{"formula": "Bi4Ni2Pt2Ti3", "sg": "C2, No. 5", "xc": "HSE06", "volume [Å³ per atom]": 21}
{"formula": "CaPbS3Sn2Te", "sg": "C2/m, No. 12", "xc": "PBEsol", "volume [Å³ per atom]": 26}
{"formula": "Al2Cu3InY3", "sg": "Amm2, No. 38", "xc": "PET-OMat-S (machine-learned potential)", "volume [Å³ per atom]": 20}
{"formula": "Ag2Ga2Te3Se", "sg": "Fmm2", "xc": "PBEsol", "volume [Å³ per atom]": 28}
{"formula": "AlCo2Ga3Hf2Ir4Ti4", "sg": "Fmm2, No. 42", "xc": "PET-OMat-S (machine-learned potential)", "volume [Å³ per atom]": 15}
{"formula": "CrFe10V3", "sg": "Amm2, No. 38", "xc": "r2SCAN", "remark": "doubtful", "volume [Å³ per atom]": 12}
{"formula": "rock-salt CoO", "sg": "Fm-3m, No. 225", "xc": "PBEsol", "volume [Å³ per atom]": 9, "expt.": "volume = 9.68 Å³/atom (diffraction)"}
{"formula": "V2PdAuNi8", "sg": "P-4m2", "xc": "PET-OMat-S (machine-learned potential)", "volume [Å³ per atom]": 12}
{"formula": "Bi2S3Te3Y8", "sg": "C2/m, No. 12", "xc": "r2SCAN", "volume [Å³ per atom]": 27}
{"formula": "AlInS2", "sg": "Ima2, No. 46", "xc": "PBEsol", "volume [Å³ per atom]": 23}
{"formula": "CaGa2Sn", "sg": "Pnma, No. 62", "xc": "r2SCAN+D3(BJ)", "volume [Å³ per atom]": 23}
{"formula": "AlN2RuTi4", "sg": "P-6m2, No. 187", "xc": "r2SCAN", "volume [Å³ per atom]": 13}
{"formula": "InPd6Y2", "sg": "P-3m1, No. 164", "xc": "PBEsol", "volume [Å³ per atom]": 18}
{"formula": "Mo2O8V", "sg": "P-3m1, No. 164", "xc": "r2SCAN+rVV10", "volume [Å³ per atom]": 14}
{"formula": "BaIn3Bi2", "sg": "C2/m", "xc": "r2SCAN+SOC", "volume [Å³ per atom]": 33}
{"formula": "MgWN2", "sg": "P63/mmc", "xc": "SevenNet-0 (machine-learned potential)", "volume [Å³ per atom]": 10}